Al2In3P5 [R3m, #160], uniaxial strain ε = +2.4% along [0001] by HSEsol → calculated band gap Eg 1.78 eV [lab value: Al2In3P5 (alloy, P63mc): band gap 2.23 eV (nanostructure, 300 K, photoluminescence)]
tetragonal PbO by HSE06@PBE → calculated band gap Eg 1.98 eV [lab value: band gap 1.92 eV (α-PbO litharge, tetragonal)]
WS2 [P63/mmc], +2% biaxial strain in the (0001) plane, other dimensions held by GW (G₀W₀@PBEsol) → calculated band gap Eg 1.31 eV [lab value: WS2 (P63/mmc): band gap 1.3 eV (single crystal, p-type)]
NbAlO4 [Pbcn, #60], ε_biax = -2.4% in the (001) plane by PBE0 → calculated band gap Eg 4.98 eV
InTlS2-III, ε_biax = +2% in the (11-20) plane by B3LYP → calculated band gap Eg 1.31 eV [lab value: unstrained InTlS2 (C2/c): band gap 2.2 eV (indirect)]
Ag3AsS3 [R3c] by HSE06@PBE → calculated band gap Eg 1.88 eV [lab value: optical gap 2.01 eV (with the transitions taken as indirect, at an unstated temperature, from a Tauc plot)]
Sn2SiGeO8 [Pmmm, #47] by LAK → calculated band gap Eg 2.57 eV
TiHfO4 [I-4m2, #119], +1.5% [110]/[001] shear strain by GW (G₀W₀@PBE) (remark: doubtful: the cells may differ in a second way, such as a distortion that only some of them made, so their differences needn't come from the stated change) → calculated band gap Eg 4.28 eV [lab value: TiHfO4 (orthorhombic, Pbcn): optical gap 3.42 eV (film, annealed, indirect allowed transition, XPS Hf:Ti 0.38:0.62, optical absorption)]
ZrSnS2Se2 [P3m1], on the lattice of TiSnS2Se2 by B3LYP → calculated band gap Eg 1.30 eV
Pt3Co2Si10 [I4/mmm, #139], at p = 3 GPa by PBEsol → calculated band gap Eg 0.00 eV
B1 LaAs, ε_biax = +3% in the (001) plane by PBE → calculated band gap Eg 0.00 eV
Zr3N4 [I-43d, #220] by HSE06@PBE → calculated band gap Eg 2.73 eV [lab value: Zr3N4 (cubic Th3P4 type, I-43d): band gap 1.6 eV (direct; spectroscopy combined with theory, soft X-ray spectroscopy)]
Pb2SnGeF8 [P4mm], on the lattice of Ca2SnGeF8 by r2SCAN+rVV10 → calculated band gap Eg 3.70 eV
WZrHfC [P-6m2, #187], uniaxial strain ε = -1% along [0001] by PBEsol → calculated band gap Eg 0.00 eV
RuMnAs [P-62m, #189], at p = 6 GPa by r²SCAN → calculated band gap Eg 0.00 eV
In2AlP2As [P3m1], at 6 GPa by GW (G₀W₀@LDA) → calculated band gap Eg 1.12 eV
HfGeO4 [R-3m, #166] by r²SCAN → calculated band gap Eg 2.12 eV
GaIn3Se4 [P3m1, #156] by HSE06@PBE → calculated band gap Eg 0.87 eV
Al3Cu2Ir [Fmm2, #42], at p = 1.5 GPa by LDA → calculated band gap Eg 0.00 eV
Ge3Ta5C5Sn3 [P3m1, #156] by rev-vdW-DF2 → calculated band gap Eg 0.00 eV
Zn3S2Se [Cc, #9], uniaxial strain ε = -0.8% along [100] by LDA → calculated band gap Eg 1.82 eV
GeSiS4 [I-4], -1% biaxial strain in the (001) plane by HSE06@PBE → calculated band gap Eg 3.36 eV
Bi2Se2Te, atomically thin sheet, in-plane εxx = εyy = -0.8% by HSE06@PBE → calculated band gap Eg 1.77 eV
cubic BAs, ε_biax = +1% in the (001) plane by GW (G₀W₀@PBE) → calculated band gap Eg 1.59 eV [lab value: unstrained BAs (zincblende, F-43m): band gap 1.83 eV (single crystal, UV-Vis transmission)]
cubic AlP, using the GaP cell parameters by LDA → calculated band gap Eg 1.42 eV [lab value: unstrained AlP (zincblende, F-43m): band gap 2.45 eV (298 K, indirect)]
Al3InMg2O8 [R-3m, #166] by PBE → calculated band gap Eg 3.57 eV
HfKCsF6 [P3m1, #156], using the CsRbHfF6 cell parameters by GW (G₀W₀@PBE) → calculated band gap Eg 10.51 eV
TiSiC2 [P3m1] by LAK → calculated band gap Eg 1.61 eV
Mg3PH3 [Pm-3m, #221] by HSE06@PBE → calculated band gap Eg 3.19 eV
SnMg2GeO6 [R3, #146] by HSE06 → calculated band gap Eg 3.88 eV
MoWS2Se2 [P-6m2, #187], ε_biax = -1.5% in the (0001) plane by GFN1-xTB (tight binding) (remark: doubtful: it relaxed to a cell whose proportions differ from the given one's by over 8%) → calculated band gap Eg 0.68 eV [lab value: MoWS2Se2 (alloy, P63/mmc): optical gap 1.74 eV (nanostructure, UV-Vis absorbance)]
NiCoBr4, atomically thin sheet, in-plane εxx = εyy = +2.25% by LDA+U → calculated band gap Eg 2.08 eV